First-principles data

Calculations on BaNiSe₂ in P4/nmm, tetragonal with DFT-r2SCAN yield an electron occupation of the 5p subshell per barium atom of 6.0, a centroid of the occupied Ba 5p PDOS (EF = 0) of -13.11 eV, an electron occupation of the 3d subshell per nickel atom of 8.7, a centroid of the occupied Ni 3d PDOS (EF = 0) of -2.29 eV, an electron occupation of the 4p subshell per selenium atom of 5.0 and a centroid of the occupied Se 4p PDOS (EF = 0) of -2.88 eV.
With DFT-r2SCAN, we obtain for Ca₅Mg₂Ga in Pbam, orthorhombic a formation enthalpy of -0.15 eV/atom.
With r2SCAN+rVV10, we obtain for tantalum disulfide in R-3m, rhombohedral a bare Drude plasma energy of 4.70 eV, a minimum unscreened plasma energy over polarizations of 1.42 eV, a ħω of the lowest plasmon of 21.69 eV, a threshold photon energy ħω_ib for interband absorption of 0.88 eV, a −Re(ε)/Im(ε) at a wavelength of 633 nm of 0.19 and a total solar absorptance of an opaque surface of 55 %. In the lab, TaS2 (P63/mmc) shows a plasma energy of 2.98 eV (single crystal, in the basal plane, in-plane reflectivity).
Calculations on URhGa₅ in P4/mmm, tetragonal with DFT-r2SCAN yield a maximum ρλ over the transport axes of 26.9 ×10⁻¹⁶ Ω m².
With r2SCAN+U, we obtain for Cr2ZrO7 in Pnnm an average Bader charge of Cr of 2.17 e, an average Bader charge of Zr of 2.75 e and an average Bader charge of O of -1.01 e.
Calculations on Zr₄Zn₂N in Fd-3m, cubic with DFT-r2SCAN yield a V/N of 17.2 Å³ per atom.
With r2SCAN+rVV10, we obtain for Cs2Rb2KCuSb2 in R-3m a mh* (ab plane) of 2.5 m_0 and a hole effective mass along [001] of 17 m_0.
Calculations on C₁₆H₁₄S₄ in P2₁/c, monoclinic with r2SCAN+rVV10 yield an electron effective mass along b of 1.9 m_0, an electron effective mass me* at 15° from c of 2.2 m_0 and a conduction-band effective mass 15° off the bc-plane normal of 2.8 m_0.
With DFT-r2SCAN, we obtain for Ba₂Au₄InSn₃ in P-4m2, tetragonal a plasma frequency ωp of 4.78 eV, an rms electron group velocity at EF of 7.26 ×10⁵ m/s, an interconnect figure of merit ρλ of 16.1 ×10⁻¹⁶ Ω m², a min. plasma freq. of 3.80 eV, a maximum plasma frequency of 5.20 eV and a figure of merit ρλ along the optimal transport axis of 13.7 ×10⁻¹⁶ Ω m².
Calculations on YMnSi in P4/nmm with DFT-r2SCAN yield an interband imaginary permittivity ε″ at 0.5 eV of 26, an interband imaginary permittivity ε″ at 0.75 eV of 23, an interband imaginary permittivity ε″ at 1 eV of 26, an interband imaginary permittivity ε″ at 1.25 eV of 24, an interband imaginary permittivity ε″ at 1.5 eV of 19 and an interband imaginary permittivity ε″ at 2 eV of 20.
Calculations on ZnTiF6 in Fm-3m with DFT-r2SCAN yield a shortest Ti–F bond length of 1.87 Å and a shortest Zn–F bond length of 2.01 Å.
With DFT-r2SCAN, we obtain for ScFe4Zn in F-43m a Sc local moment of -0.50 μB, a Fe local moment of 2.60 μB and a Zn local moment of -0.13 μB.
Calculations on CuCrHfS₄ in Imma, orthorhombic with DFT-r2SCAN yield a ∂Eg/∂p of -27.9 meV/GPa, a calculated derivative of the band gap with respect to ln V of 2.56 eV, a calculated direct band gap deformation potential ∂Eg,dir/∂ln V of 2.56 eV, a volume dependence of the magnetic moment, ∂ln m/∂ln V of 0.44 and a bulk modulus B of 91.6 GPa.
Calculations on MnCu₄Au₅ in P4/mmm, tetragonal with DFT-r2SCAN yield an average QTAIM atomic volume of Mn of 10.8 Å^3, an average QTAIM atomic volume of Cu of 10.9 Å^3 and an average QTAIM atomic volume of Au of 18.9 Å^3.
With r2SCAN shifted to the HSE06 gap, we obtain for silver indium sulfide in R-3m, rhombohedral a calculated absorption threshold measured from the band-gap energy of 0.91 eV, a lowest photon energy with direct absorption coefficient α_dir ≥ 10 μm⁻¹ of 3.38 eV, an α_direct at λ = 589 nm of 0.00 per μm and an ideal solar conversion efficiency of a 0.5 micron thick PV cell without phonon-assisted absorption of 7.7 %.
Calculations on Nb₂V₃Ge in R-3m, rhombohedral with DFT-r2SCAN yield an interband imaginary permittivity ε″ at 3 eV of 18 and an interband imaginary permittivity ε″ at 5 eV of 13.